1. MnFeCoNi in Pmm2: MEAM (force field) minimum optical phonon frequency ω_min at the Γ point (imaginary modes negative) 120.9 1/cm
2. Nb6AlAu in Pm-3: LDA formation energy from the elements -0.16 eV atom⁻¹
3. orthorhombic HfMoO₅ in Pmn2₁, no. 31, (100) surface, 9.6 Å thick layer: PBEsol electron affinity χ 5.47 eV
4. Nb4V2C3 in C2/m: r2SCAN a 15.87 Å, b 3.058 Å, lattice parameter c 4.863 Å, β (conventional cell) 90.83 degrees
5. RuPtCu2Al8 in C222, neutral Al vacancy (next to 11 Al, 2 Cu, 1 Pt and 1 Ru), 36-atom cell: PBEsol electronic density of states near the Fermi level (within about 0.4 eV) 0.408 states/eV per atom
6. rhombohedral K₄ZnP₂ in R-3m, no. 166, neutral V_Zn defect, (0001) biaxial strain ε = +1%, 28-atom cell, relative to the pure elements: r2SCAN (remark: doubtful: it includes the strain energy of another functional's geometry) defect formation energy 2.09 eV
7. monoclinic Mg₄SeSTe₂ in Pm, no. 6: PBEsol static εr 8.0
8. orthorhombic TaWN₂ in Pmn2₁, no. 31: WC electronic density of states near the Fermi level (within about 0.2 eV) 0.502 states/eV per atom
9. monoclinic La₂SO₆ in C2/c, no. 15: PBEsol formation energy from the elements -2.85 eV atom⁻¹
10. rhombohedral MgB₂SnO₆ in R-3, no. 148, Si_B defect, 12.5% Si substitution: WC theoretical maximum gap around the Fermi energy 3.255 eV, theoretical gap between the highest occupied and lowest unoccupied levels 0.000 eV
11. cubic Cs₂SnI₆ in Fm-3m, no. 225, (111) surface, 20.0 Å thick layer: PBEsol mean nearest-neighbour distance 3.121 Å, extent of the slab's atomic coordinates along the surface normal 16.66 Å, smallest interatomic separation 2.858 Å
12. rock salt CsI, (001) surface, 7.8 Å thick layer: LDA electron affinity χ 1.68 eV [experiment: CsI (Pm-3m): electron affinity 0.1 eV]
13. trigonal CaMg₂Sb₂ in P-3m1, no. 164, (0001) surface, 15.2 Å thick layer: PBE electron affinity χ 2.76 eV
14. rhombohedral NaSbSeTe in R3m, no. 160, neutral Se_Na defect, supercell size: 28 atoms, reference: pure elements: SevenNet-l3i5 (machine-learned potential) defect formation energy 2.14 eV
15. cubic Mn in Fm-3m, no. 225, (111) surface, 14.0 Å thick layer: r2SCAN (remark: doubtful) E_surf 2.85 J m⁻²
16. Zr₂CAl MAX phase, (10-10) surface, 8.5 Å thick layer: PBEsol electron work function 3.83 eV
17. orthorhombic ZrTi₃Si₈ in C222, no. 21, neutral V_Si defect (site 1 of 3), supercell size: 24 atoms, reference: pure elements: SevenNet-l3i5 (machine-learned potential) defect formation energy 1.62 eV
18. rutile (TiO₂), (100) surface, 11.5 Å thick layer: LDA E_vac − E_VBM 7.78 eV [experiment: TiO2 (P42/mnm): ionisation energy 8.2 eV ((110) face)]
19. rutile GeO₂, (110) surface, 12.5 Å thick layer: PBEsol E_vac − E_VBM 7.92 eV
20. Al5P2As3 in R3m, (11-20) surface, 8.0 Å film: vdW-DF2 E_vac − E_VBM 5.61 eV
21. monoclinic GaAlSe₃ in Cm, no. 8: r2SCAN (remark: doubtful: it includes the strain energy of another functional's geometry) formation energy from the elements -0.74 eV atom⁻¹
22. AgAl3 in R-3m, (010) surface, 4.3 Å film: r2SCAN electron work function 4.48 eV
23. trigonal SnSi₄C₅ in P3m1, no. 156, N_C defect (site 4 of 5), 6.67% N substitution: PBEsol theoretical maximum gap around the Fermi energy 0.579 eV, theoretical gap between the highest occupied and lowest unoccupied levels 0.000 eV
24. hexagonal In₂Bi in P6₃/mmc, no. 194, (11-20) surface, 11.0 Å thick layer: PBE (remark: doubtful) electronic density of states near the Fermi level (within about 0.2 eV) 0.487 states/eV per atom